{"compound": "ScRuZn2", "space_group": "Fm-3m", "method": "PBE", "calculated band gap [eV]": 0.00}
{"compound": "ordered In₀.₅Ga₀.₅P", "space_group": "No. 156", "system": "[11̄00], [112̄0] shear strain component = +3.6%", "method": "PBEsol", "ΔE vs. the undeformed cell [meV per atom]": 3.591, "shear stress [GPa]": 1.410}
{"compound": "ZrGeO4", "space_group": "P21/c", "method": "rigid-ion Morse (force field)", "remark": "without LO-TO splitting", "maximum zone-center phonon frequency (no LO-TO splitting) [cm-1]": 961, "experimental value": "ZrGeO4 (I41/a): highest zone-centre phonon = 802 cm⁻¹ (powder, Raman spectroscopy)"}
{"compound": "W2MoGeSi5", "space_group": "Cm", "system": "-1.5% uniaxial strain along [001]", "method": "optB88-vdW", "mean atomic volume [A^3/atom]": 14.0}
{"compound": "ordered Ga₀.₅Al₀.₅Bi", "space_group": "No. 160", "method": "HSE06", "calculated band gap [eV]": 0.00}
{"compound": "WCo2", "space_group": "Fd-3m", "method": "PBEsol", "elastic stiffness constant C44 [GPa]": 186.3, "highest spin magnetic moment among all atomic sites [Bohr magnetons]": 0.215, "ν_VRH": 0.279, "polycrystalline longitudinal sound velocity [km s⁻¹]": 6.111, "aggregate shear-wave velocity V_S [km s⁻¹]": 3.384, "Debye temperature (elastic) [K]": 495.4}
{"compound": "Bi₃SbTe₆", "space_group": "No. 160", "method": "HSEsol", "calculated minimum direct energy gap [eV]": 0.384}
{"compound": "ordered PbS₀.₅Se₀.₅", "space_group": "No. 156", "method": "PET-MAD-S 1.6 (machine-learned potential)", "remark": "without LO-TO splitting", "maximum zone-center phonon frequency (no LO-TO splitting) [cm-1]": 141}
{"compound": "ordered NaCl₀.₈Br₀.₂", "space_group": "No. 166", "system": "+2.4% (0001) biaxial strain", "method": "LDA", "mean atomic volume [A^3/atom]": 22.0}
{"compound": "Ta₂NbMoC₂", "space_group": "No. 156", "method": "LDA", "DOS within ~0.2 eV of E_F [states/eV per atom]": 0.350}
{"compound": "α-MnTe", "space_group": "P63/mmc", "method": "PBE", "remark": "not the ground state", "electron spin polarization in an energy window around E_F [%]": -6.59, "highest spin magnetic moment among all atomic sites [Bohr magnetons]": 3.830, "experimental value": "ordered moment = 5 μB (NiAs type, for Mn)"}
{"compound": "ordered Sn₀.₁Ge₀.₉", "space_group": "No. 160", "system": "uniaxial strain ∥ [11̄00]: -3.6%", "method": "PBE", "remark": "doubtful: the k-mesh, or the interpolation on it, may be too coarse", "DOS within ~0.2 eV of E_F [states/eV per atom]": 0.056}
{"compound": "antifluorite Mg₂Ge", "space_group": "No. 225", "system": "under an applied pressure of 0.5 GPa", "method": "LDA", "remark": "doubtful: the gap is so narrow that the bands may be inverted", "direction-averaged hole mass m_h (harmonic mean) [m_0]": 0.167, "experimental value": "Mg2Ge (CaF2 type, Fm-3m) at ambient pressure: hole mass = 0.31 m_e (single value for the two degenerate upper valence bands)"}
{"compound": "geikielite (MgTiO3)", "space_group": "R-3", "system": "-1% biaxial strain in the (0001) plane", "method": "PBE", "strain along the (0001) plane normal [%]": 0.652}
{"compound": "Cs₂AgCrCl₆", "space_group": "No. 164", "system": "uniaxial strain ∥ [112̄0]: -1%", "method": "PET-OMat-S (machine-learned potential)", "mean atomic volume [A^3/atom]": 31.1}
{"compound": "Ta₂Ir₃Cu₃", "space_group": "No. 115", "system": "under an applied pressure of 15 GPa", "method": "PET-OMat-S (machine-learned potential)", "mean atomic volume [A^3/atom]": 13.6}
{"compound": "Ta2Nb3C5", "space_group": "R-3m", "method": "PET-MAD-S 1.6 (machine-learned potential)", "bulk modulus B [GPa]": 236}
{"compound": "MnZn₃", "space_group": "No. 221", "method": "PBEsol", "remark": "not the ground state", "Debye temperature (elastic) [K]": 384.6}
{"compound": "Nb₃Mo₃CuAl", "space_group": "No. 25", "method": "LDA", "mean atomic volume [A^3/atom]": 15.3}
{"compound": "ordered Ta₀.₅Nb₀.₅O₂", "space_group": "No. 65", "method": "PET-OMat-S (machine-learned potential)", "remark": "without LO-TO splitting", "maximum zone-center phonon frequency (no LO-TO splitting) [cm-1]": 666}
{"compound": "Ti₂Ni₂GeSi", "space_group": "No. 11", "system": "-0.5% (010) biaxial strain", "method": "LDA", "mean atomic volume [A^3/atom]": 12.6}
{"compound": "ordered Hf₀.₇₅Zr₀.₂₅O₂", "space_group": "No. 111", "system": "-0.5% (001) biaxial strain", "method": "PBE", "calculated minimum direct energy gap [eV]": 4.528}
{"compound": "GeSb₂STe₃", "system": "nanosheet, uniaxial Δa/a_0 = +1.6%, with a the shortest lattice vector", "method": "HSE06", "calculated band gap [eV]": 0.36}
{"compound": "PbSiGe₂", "space_group": "No. 160", "system": "uniaxial strain ∥ [11̄00]: -1%", "method": "PET-OMat-S (machine-learned potential)", "ΔE vs. the undeformed cell [meV per atom]": 0.494, "uniaxial stress σ (positive in tension) [GPa]": -0.580}